## WReS₂Se₂ in P-6m2
PBEsol results
DOS within ~0.2 eV of EF: 0.484 states/eV per atom
largest atomic spin magnetic moment: 0.000 Bohr magnetons

## layered perovskite K₂NiF₄
PET-OMat-S (machine-learned potential) results
volume: 16 Å³ per atom
experimental value: volume = 14.99 Å³/atom (diffraction)

## LuMnO₃ in P6₃cm
PBE+U results
theoretical lowest unoccupied minus highest occupied band energy on the Brillouin-zone sampling grid (can exceed the band gap, 0 if smaller than 0.1 eV): 1.28 eV

## Fe2Pt3Ni3 in P-4m2
PBEsol results
magnetic moment per atom: 1.2 Bohr magnetons per atom

## FePtPdNi in Cmmm, (001) biaxial strain, ε = -0.75%
PBE results
DOS within ~0.2 eV of EF: 1.065 states/eV per atom
spin polarisation near the Fermi level: -53.30 %
largest atomic spin magnetic moment: 3.029 Bohr magnetons
total energy per atom referenced to zero strain: 1.796 meV/atom
⟨σ∥⟩ (tension positive): -2.499 GPa

## Ti₂AuCuSi₄ in P-4m2
PBEsol results
volume: 14 Å³ per atom

## PdPtBr4 in Pc
PBEsol results
GH: 6.88 GPa
Young's modulus (Voigt–Reuss–Hill average): 17.03 GPa
Poisson's ratio (Voigt–Reuss–Hill average): 0.238
polycrystalline longitudinal sound velocity: 1.768 km s⁻¹
isotropic aggregate VS: 1.036 km s⁻¹

## Li2SrTa2O7 in I4/mmm, -1.5% uniaxial strain along [001]
PBE results
average Poisson strain: 0.224 %